Computed values

- Ga2NiLa5 (space group Fmmm, #69): DFT (r2SCAN) average volume per atom 28 Å³/atom
- InKBr2 (space group R-3m, #166): r²SCAN+rVV10 average volume per atom 35 Å³/atom
- Lu2Co3Si (space group P63/mmc), no spin: DFT (r2SCAN) average volume per atom 14 Å³/atom
- LaAgCsCl5 (space group Ima2, #46): r²SCAN+rVV10 average volume per atom 28 Å³/atom
- BaPdTe (space group F-43m): DFT-PBE average volume per atom 31 Å³/atom
- TiAsS (space group Immm, #71): r²SCAN+rVV10 average volume per atom 17 Å³/atom
- MnF3 (space group R-3c, #167): DFT (r2SCAN) average volume per atom 14 Å³/atom [measured: MnF3 (C2/c): volume 12.55 Å³/atom (diffraction)]
- Bi2Sn2NaK (space group P63mc, #186), treated as non-magnetic: DFT (r2SCAN) average volume per atom 36 Å³/atom
- MoVCrO6 (space group C2/m, #12): DFT (r2SCAN) average volume per atom 10 Å³/atom
- LuSI (space group Pmmn, #59): DFT-PBE average volume per atom 37 Å³/atom
- Ti2ScAgTe6 (space group P-31m, #162): r²SCAN+rVV10 average volume per atom 27 Å³/atom
- CsNp2O7 (space group Pc): DFT (r2SCAN) average volume per atom 18 Å³/atom
- MnNiCsF6 (space group Imma, #74): r²SCAN+U average volume per atom 15 Å³/atom
- Mn2CoF6 (space group P2/m, #10): r²SCAN+U average volume per atom 13 Å³/atom
- SnPdF8 (space group I4/mmm, #139): r²SCAN+rVV10 average volume per atom 20 Å³/atom
- AuLaNa2O3 (space group P4/mmm, #123): r²SCAN+rVV10 average volume per atom 15 Å³/atom
- NaAlTe2 (space group I4/mcm): hybrid DFT (HSE06) average volume per atom 29 Å³/atom
- Y2ZnGe (space group Amm2): DFT (r2SCAN) average volume per atom 23 Å³/atom
- SnHgYK (space group F-43m, #216): DFT (r2SCAN) average volume per atom 29 Å³/atom
- AuHgBiS3 (space group Cc, #9): r²SCAN+rVV10 average volume per atom 25 Å³/atom
- FeVB2 (space group Pmma, #51): DFT (r2SCAN) average volume per atom 9 Å³/atom
- PtMgNd (space group P-62m, #189): DFT (r2SCAN) average volume per atom 23 Å³/atom [measured: volume 22.20 Å³/atom (diffraction)]
- CuBe3 (space group R3m): DFT-PBE average volume per atom 9 Å³/atom
- Mo2FeKO8 (space group P-3m1, #164): DFT (r2SCAN) average volume per atom 16 Å³/atom
- CaGeO6H6 (space group R3, #146): r²SCAN+rVV10 average volume per atom 9 Å³/atom
- TiTaC2 (space group P63/mmc): DFT (r2SCAN) average volume per atom 11 Å³/atom
- (ClO2F)2(Cl2)(ClF3)2 (space group P-1): r²SCAN+rVV10 average volume per atom 17 Å³/atom
- U2O3Cl4 (space group C2/m, #12): r²SCAN+rVV10 average volume per atom 23 Å³/atom
- Be3CaF8 (space group C2, #5): hybrid DFT (HSE06) average volume per atom 15 Å³/atom
- La2GeP2O2 (space group P-4m2, #115): DFT-PBE average volume per atom 20 Å³/atom